{"compound": "A-type Lu₂O₃", "space_group": "P3̄m1", "method": "GGA-PBE", "atomic volume [Å3/atom]": 13.0, "experiment": "Lu2O3 (I213): volume 14.02 Å³/atom (diffraction)"}
{"compound": "Cd3HgS4", "space_group": "P3m1", "system": "+2% uniaxial strain along [11-20]", "method": "Stillinger-Weber (force field)", "atomic volume [Å3/atom]": 25.2}
{"compound": "MgTe", "space_group": "F4̄3m", "method": "r²SCAN", "atomic volume [Å3/atom]": 33.8, "experiment": "MgTe (P63mc): volume 32.42 Å³/atom (diffraction)"}
{"compound": "alpha-ZrSi", "space_group": "Pnma", "method": "PET-OMAD-S (machine-learned potential)", "atomic volume [Å3/atom]": 17.3, "experiment": "volume 17.41 Å³/atom (diffraction)"}
{"compound": "NbW₂MoS₈", "space_group": "P3m1", "method": "GFN1-xTB (tight binding)", "remark": "doubtful: it relaxed to a cell whose proportions differ from the given one's by over 8%", "atomic volume [Å3/atom]": 17.0}
{"compound": "rock-salt BaS", "method": "PBE+D4", "atomic volume [Å3/atom]": 32.5, "experiment": "volume 32.58 Å³/atom (diffraction)"}
{"compound": "Mg2Cd3Zn3O8", "space_group": "P3m1", "method": "SevenNet-0 (machine-learned potential)", "atomic volume [Å3/atom]": 14.0}
{"compound": "WMo3Ru4", "space_group": "P-6m2", "method": "MACE-MPA-0 (machine-learned potential)", "atomic volume [Å3/atom]": 14.9}
{"compound": "Sc₃GaN₄", "space_group": "R3̄m", "method": "PET-MAD-S 1.6 (machine-learned potential)", "atomic volume [Å3/atom]": 10.8}
{"compound": "orthorhombic NiGe", "space_group": "Pnma", "method": "PET-MAD-S 1.6 (machine-learned potential)", "atomic volume [Å3/atom]": 13.3, "experiment": "volume 13.40 Å³/atom (diffraction)"}
{"compound": "Cd3ZnS3Se", "space_group": "R3m", "system": "+2.4% biaxial strain in the (10-10) plane", "method": "Stillinger-Weber (force field)", "atomic volume [Å3/atom]": 25.0}
{"compound": "chalcopyrite CuGaS₂", "method": "PET-MAD-S 1.6 (machine-learned potential)", "atomic volume [Å3/atom]": 18.6, "experiment": "volume 18.75 Å³/atom (diffraction)"}
{"compound": "Ti₃WSi₄", "space_group": "Pmmm", "method": "PW91", "atomic volume [Å3/atom]": 14.7}
{"compound": "TaNbC₂", "space_group": "P6̄m2", "system": "(112̄0) in-plane biaxial strain of +2.4%", "method": "PET-OMat-S (machine-learned potential)", "atomic volume [Å3/atom]": 12.0}
{"compound": "HfWTi₂Si₄", "space_group": "Pm", "method": "PET-OMat-S (machine-learned potential)", "atomic volume [Å3/atom]": 15.2}
{"compound": "AuFeTe2", "space_group": "P-3m1", "method": "GGA-PBE", "atomic volume [Å3/atom]": 21.6}
{"compound": "MnZnSb₂O₇", "space_group": "C2", "method": "DFT-LDA", "atomic volume [Å3/atom]": 13.6}
{"compound": "SrGaSi₂", "space_group": "P4/mmm", "system": "at 0.5 GPa", "method": "r²SCAN", "atomic volume [Å3/atom]": 20.9}
{"compound": "Hf₃VN₄", "space_group": "Pm3̄m", "method": "GGA-PBE", "remark": "doubtful", "atomic volume [Å3/atom]": 11.2}
{"compound": "ScNbO₄", "space_group": "P2₁/c", "method": "PET-OMat-S (machine-learned potential)", "atomic volume [Å3/atom]": 11.3}
{"compound": "In2FeNiO6", "space_group": "C2/c", "method": "PBE+U", "atomic volume [Å3/atom]": 11.3}
{"compound": "MgAlPO5", "space_group": "P21/c", "method": "PET-OMat-S (machine-learned potential)", "atomic volume [Å3/atom]": 12.8}
{"compound": "GeF2", "space_group": "Fm-3m", "method": "MS2", "atomic volume [Å3/atom]": 13.4, "experiment": "GeF2 (P212121): volume 16.73 Å³/atom (diffraction)"}
{"compound": "Mg4ZrSnO8", "space_group": "F-43m", "method": "rigid-ion Morse (force field)", "atomic volume [Å3/atom]": 11.9}